{"formula": "Ti2Si2O7", "sg": "C2/m", "xc": "r2SCAN meta-GGA", "largest atomic moment [μB]": 0.69, "magnetisation [T]": 0.00, "lead of parallel spins over the best other order [meV per magnetic atom]": -2}
{"formula": "Co4 Ni3", "sg": "R3, no. 146", "xc": "r²SCAN+rVV10", "largest atomic moment [μB]": 2.01, "magnetisation [T]": 1.49, "size of the spin polarisation at Fermi level [%]": 64, "lead of parallel spins over the best other order [meV per magnetic atom]": 189}
{"formula": "Co2 Cu1 O8 P2", "sg": "P-1, no. 2", "xc": "r²SCAN+U", "remark": "the magnetic order is undecided", "largest atomic moment [μB]": 2.59, "magnetisation [T]": 0.00, "lead of parallel spins over the best other order [meV per magnetic atom]": -10}
{"formula": "Li1 Nb10 O18", "sg": "P21/c, no. 14", "xc": "r²SCANh", "largest atomic moment [μB]": 0.12, "magnetisation [T]": 0.03}
{"formula": "Ni3 Sn4 U3", "sg": "I-43d, no. 220", "xc": "r2SCAN meta-GGA", "largest atomic moment [μB]": 2.16, "magnetisation [T]": 0.00, "size of the spin polarisation at Fermi level [%]": 0.00, "lead of parallel spins over the best other order [meV per magnetic atom]": -84}
{"formula": "VCrAlC", "sg": "P-3m1", "xc": "r2SCAN meta-GGA", "largest atomic moment [μB]": 1.33, "magnetisation [T]": 0.00, "size of the spin polarisation at Fermi level [%]": 0.00, "lead of parallel spins over the best other order [meV per magnetic atom]": -73}
{"formula": "lepidocrocite (FeO2H)", "sg": "Cmcm", "measured": "FeO2H (α (goethite), Pnma): ordered moment = 4 μB (for Fe); FeO2H (α, goethite, Pnma): saturation magnetisation = 0.0025 T (298 K, approximate, weak ferromagnetism of antiferromagnet)", "xc": "r²SCAN+U", "largest atomic moment [μB]": 3.96, "magnetisation [T]": 0.00, "lead of parallel spins over the best other order [meV per magnetic atom]": -110}
{"formula": "inverse Heusler Fe2CoAl", "xc": "r2SCAN meta-GGA", "largest atomic moment [μB]": 2.77, "magnetisation [T]": 1.54, "size of the spin polarisation at Fermi level [%]": 56, "lead of parallel spins over the best other order [meV per magnetic atom]": 102}
{"formula": "Al1 C2 Cr3", "sg": "P-6m2, no. 187", "xc": "r2SCAN meta-GGA", "largest atomic moment [μB]": 1.85, "magnetisation [T]": 1.01, "size of the spin polarisation at Fermi level [%]": 66, "lead of parallel spins over the best other order [meV per magnetic atom]": 16}
{"formula": "AgHgF6", "sg": "P-1", "xc": "r2SCAN meta-GGA", "largest atomic moment [μB]": 0.35, "magnetisation [T]": 0.00, "lead of parallel spins over the best other order [meV per magnetic atom]": -16}
{"formula": "Fe1 O7 Sb1 Y2", "sg": "Imma, no. 74", "xc": "r2SCAN meta-GGA", "largest atomic moment [μB]": 3.91, "magnetisation [T]": 0.00, "lead of parallel spins over the best other order [meV per magnetic atom]": -92}
{"formula": "Cu2 Mo1 O5", "sg": "C2/m, no. 12", "xc": "HSE06 hybrid DFT", "largest atomic moment [μB]": 0.74, "magnetisation [T]": 0.00, "lead of parallel spins over the best other order [meV per magnetic atom]": -5}
{"formula": "Fe2 La2 Se5", "sg": "Cmc21, no. 36", "xc": "r2SCAN meta-GGA", "largest atomic moment [μB]": 3.40, "magnetisation [T]": 0.00, "lead of parallel spins over the best other order [meV per magnetic atom]": -21}
{"formula": "Ca3 Ge1 N1", "sg": "Pm-3m, no. 221", "xc": "r2SCAN meta-GGA", "remark": "the magnetic order is undecided", "largest atomic moment [μB]": 0.26, "magnetisation [T]": 0.05, "lead of parallel spins over the best other order [meV per magnetic atom]": 3}
{"formula": "Fe1 Mn1 O5 Y1", "sg": "Pbam, no. 55", "xc": "r²SCAN+U", "largest atomic moment [μB]": 3.83, "magnetisation [T]": 0.26, "lead of parallel spins over the best other order [meV per magnetic atom]": -44}
{"formula": "Fe1 Mn2 Sn3", "sg": "Cmmm, no. 65", "xc": "r2SCAN meta-GGA", "largest atomic moment [μB]": 3.32, "magnetisation [T]": 0.00, "size of the spin polarisation at Fermi level [%]": 0.00, "lead of parallel spins over the best other order [meV per magnetic atom]": -8}
{"formula": "Ni2 S2 Sc7", "sg": "Imm2, no. 44", "xc": "r2SCAN meta-GGA", "remark": "the magnetic order is undecided", "largest atomic moment [μB]": 0.07, "magnetisation [T]": 0.03, "size of the spin polarisation at Fermi level [%]": 9, "lead of parallel spins over the best other order [meV per magnetic atom]": 1}
{"formula": "Ga2 Sc7 Te2", "sg": "Imm2, no. 44", "xc": "r²SCAN+rVV10", "largest atomic moment [μB]": 0.32, "magnetisation [T]": 0.00, "size of the spin polarisation at Fermi level [%]": 0.00, "lead of parallel spins over the best other order [meV per magnetic atom]": -5}
{"formula": "Cu2VO3(AsO4)", "sg": "Cc", "xc": "r²SCAN+U", "largest atomic moment [μB]": 0.73, "magnetisation [T]": 0.00, "lead of parallel spins over the best other order [meV per magnetic atom]": -8}
{"formula": "Li2BiNi3O8", "sg": "R-3", "xc": "r²SCAN+U", "largest atomic moment [μB]": 0.99, "magnetisation [T]": 0.23, "lead of parallel spins over the best other order [meV per magnetic atom]": 2}
{"formula": "Co5 Ni7", "sg": "Cmmm, no. 65", "xc": "r2SCAN meta-GGA", "largest atomic moment [μB]": 2.03, "magnetisation [T]": 1.31, "size of the spin polarisation at Fermi level [%]": 67, "lead of parallel spins over the best other order [meV per magnetic atom]": 73}
{"formula": "Dy2 Ni1 O6 Pt1", "sg": "P21/c, no. 14", "xc": "r²SCAN+U", "remark": "4f moments left out", "largest atomic moment [μB]": 1.66, "magnetisation [T]": 0.20, "lead of parallel spins over the best other order [meV per magnetic atom]": 1}
{"formula": "Cr1 Cu1 O6 Te1", "sg": "P42nm, no. 102", "xc": "r²SCAN+U", "largest atomic moment [μB]": 2.28, "magnetisation [T]": 0.13, "size of the spin polarisation at Fermi level [%]": 100, "lead of parallel spins over the best other order [meV per magnetic atom]": -84}
{"formula": "Zr3Cu2Tl2", "sg": "I4/mmm", "xc": "r2SCAN meta-GGA", "largest atomic moment [μB]": 0.40, "magnetisation [T]": 0.00, "size of the spin polarisation at Fermi level [%]": 0.00, "lead of parallel spins over the best other order [meV per magnetic atom]": -4}
{"formula": "1T-MnO2", "sg": "P-3m1, no. 164", "measured": "MnO2 (rutile, P42/mnm): ordered moment = 2.34 μB (for Mn, neutron scattering)", "xc": "r²SCAN+U", "largest atomic moment [μB]": 2.71, "magnetisation [T]": 1.05, "lead of parallel spins over the best other order [meV per magnetic atom]": 1}
{"formula": "Ge6 Mn6 Nd1", "sg": "P6/mmm, no. 191", "xc": "r2SCAN meta-GGA", "remark": "4f moments left out; the magnetic order is undecided", "largest atomic moment [μB]": 2.51, "magnetisation [T]": 0.00, "size of the spin polarisation at Fermi level [%]": 0.00, "lead of parallel spins over the best other order [meV per magnetic atom]": -14}
{"formula": "Mn4 Nb2 O9", "sg": "P-3c1, no. 165", "measured": "ordered moment = 5 μB (ordered corundum, for Mn)", "xc": "r2SCAN meta-GGA", "largest atomic moment [μB]": 4.10, "magnetisation [T]": 0.00, "lead of parallel spins over the best other order [meV per magnetic atom]": -70}
{"formula": "antiperovskite Mn4N", "sg": "Pm-3m, no. 221", "measured": "ordered moment = 0.9 μB (for Mn, face-centre site), saturation magnetisation = 0.23 T (cubic, 298 K)", "xc": "r2SCAN meta-GGA", "largest atomic moment [μB]": 4.25, "magnetisation [T]": 1.08, "size of the spin polarisation at Fermi level [%]": 18, "lead of parallel spins over the best other order [meV per magnetic atom]": -172.3}
{"formula": "delafossite CuFeO2", "sg": "R-3m", "measured": "ordered moment = 4.4 μB (for Fe, by neutron diffraction), saturation moment per atom = 1.25 μB (delafossite, rhombohedral, powder, in a saturating field, 8 K, pulsed-field magnetization)", "xc": "r²SCAN+U", "largest atomic moment [μB]": 4.00, "magnetisation [T]": 0.00, "lead of parallel spins over the best other order [meV per magnetic atom]": -10}
{"formula": "Mn1 Ru3", "sg": "P63/mmc, no. 194", "xc": "r2SCAN meta-GGA", "largest atomic moment [μB]": 3.27, "magnetisation [T]": 0.25, "size of the spin polarisation at Fermi level [%]": 5, "lead of parallel spins over the best other order [meV per magnetic atom]": 171}
{"formula": "Cr1 Ni1 O4", "sg": "Cmcm, no. 63", "xc": "r2SCAN meta-GGA", "largest atomic moment [μB]": 1.58, "magnetisation [T]": 0.00, "lead of parallel spins over the best other order [meV per magnetic atom]": -15}
{"formula": "Co4 Ge1 Mn3", "sg": "I4/mmm, no. 139", "xc": "r2SCAN meta-GGA", "largest atomic moment [μB]": 3.09, "magnetisation [T]": 1.65, "size of the spin polarisation at Fermi level [%]": 91, "lead of parallel spins over the best other order [meV per magnetic atom]": 105}